Computed values

trigonal AuCoCuSn in P3m1, no. 156; hybrid DFT (HSE06); cell volume per atom: 17.1 Å^3/atom
tetragonal BrCd2ClF4Rb2 in I4mm, no. 107, under 2 GPa; DFT (LDA); cell volume per atom: 20.0 Å^3/atom
trigonal CsF6ScZn in P312, no. 149; AM05; cell volume per atom: 19.0 Å^3/atom
SnGe in F-43m, +4.5% biaxial strain in the (001) plane; hybrid DFT (HSE06); cell volume per atom: 30.2 Å^3/atom
Gd3Te2Se in P-3m1; DFT-PBEsol (remark: not the ground state); cell volume per atom: 27.3 Å^3/atom
rhombohedral HgPb4S2Se3 in R3m, no. 160; vdW-DF2; cell volume per atom: 39.2 Å^3/atom
monoclinic Cu2STe3Y2 in Cm, no. 8; hybrid DFT (HSE06); cell volume per atom: 26.1 Å^3/atom
wurtzite InSb in P63mc, +1.5% uniaxial strain along [0001]; DFT (r2SCAN); cell volume per atom: 35.6 Å^3/atom; vs experiment: unstrained InSb (F-43m): volume 33.85 Å³/atom (diffraction)
monoclinic BiInNa2Te4 in P2/m, no. 10; hybrid DFT (HSE06); cell volume per atom: 31.6 Å^3/atom
tetragonal AtCaF in P4/nmm, no. 129; r2SCAN+D3(BJ); cell volume per atom: 25.4 Å^3/atom
Hf2Ge in I4/mcm; BEEF-vdW; cell volume per atom: 19.4 Å^3/atom
hexagonal titanium aluminide in P6_3/mmc, no. 194; DFT-PBEsol; cell volume per atom: 16.3 Å^3/atom
tetragonal Mg3Sc4Ta in P4/mmm, no. 123; DFT (r2SCAN); cell volume per atom: 22.6 Å^3/atom
trigonal Br6CaCsSb in P312, no. 149; MS-PBEl; cell volume per atom: 45.8 Å^3/atom
orthorhombic fluorine in Fmmm, no. 69; rVV10 (remark: doubtful: two programs disagree under rVV10); cell volume per atom: 14.4 Å^3/atom
CuAu-I-type MnPd; PET-OMat-S (machine-learned potential) (remark: doubtful: it relaxed to a cell whose proportions differ from the given one's by over 8%); cell volume per atom: 15.2 Å^3/atom; vs experiment: volume 14.84 Å³/atom (diffraction)